Calculated properties

formula  symmetry  case  theory  result  measured
Y2WO6  P212121  -  r2SCAN, of the electrons alone, at long wavelengths  real part of the refractive index 2.070; optical anisotropy Δn 0.002  -
La10Dy2Al3Sn  Pm, no. 6  -  r2SCAN meta-GGA  ρ_calc 6.47 g cm⁻³; E_hull (compound itself excluded from the hull) 23 meV per atom; density of states at the Fermi level 0.85 per eV per atom  -
Li3NbO4  P63mc, no. 186  -  r2SCAN+rVV10  average volume per atom 10.9 Å^3/atom  Li3NbO4 (C2/m): volume = 9.39 Å³/atom (20 K, diffraction)
Ba2O(O2)  P4mm  -  r2SCAN meta-GGA  calculated band gap 2.48 eV  -
BCN  Amm2  gap: HSE06, wavelength: 589, thickness: 500  r2SCAN with independent particles and HSE06's gap, at 589 nm  birefringence (λ = 589 nm) 1.128  -
BaNbO2N  Pmc21  -  HSE06 hybrid DFT  net spin moment 0.00 μB per atom  -
LiZr2MoIn2  P4/mmm, no. 123  -  PBEsol with the coupling to phonons  linear specific heat coefficient 18.58 mJ/(mol K²)  -
NaAsH2  C2  -  DD-r2SCANH with spin-orbit coupling  calculated band gap 3.73 eV  -
KBa4Zn2Al3Bi  P-6m2, no. 187  -  DFT (PBEsol)  calculated band gap 0.00 eV  -
Ag3GaBr2Cl4  P31m  -  r2SCAN+D4  net spin moment 0.00 μB per atom  -
In2HfCl6  P-3m1, no. 164  -  r2SCAN+rVV10  net spin moment 0.00 μB per atom  -
Tm2Cd5Zn2  C2/m, no. 12  -  PBEsol, quasi-harmonic to first order  average linear thermal expansion coefficient at 300 K (PBEsol) 19.1 ×10⁻⁶ K⁻¹; average Grüneisen parameter at 300 K (PBEsol) 2.02; isochoric thermal pressure coefficient at 300 K calculated with the PBEsol functional 4.10 MPa/K  -
ZrNbC2  R-3m, no. 166  -  r2SCAN meta-GGA  formation energy from the elements -0.84 eV per atom  -
Rh2PbBi  P-6m2, no. 187  -  r2SCAN meta-GGA  ρ_calc 12.42 g cm⁻³; E_hull (compound itself excluded from the hull) -1 meV per atom; cohesive energy 4.17 eV per atom; density of states at the Fermi level 0.46 per eV per atom  -
Au2Zn2Sb  I4/mmm, no. 139  -  DFT (PBEsol)  ρ_calc 11.73 g cm⁻³; density of states at the Fermi level 0.35 per eV per atom  -
CsYHgTe3  Cmcm, no. 63  -  r2SCAN+rVV10  calculated band gap 1.33 eV  -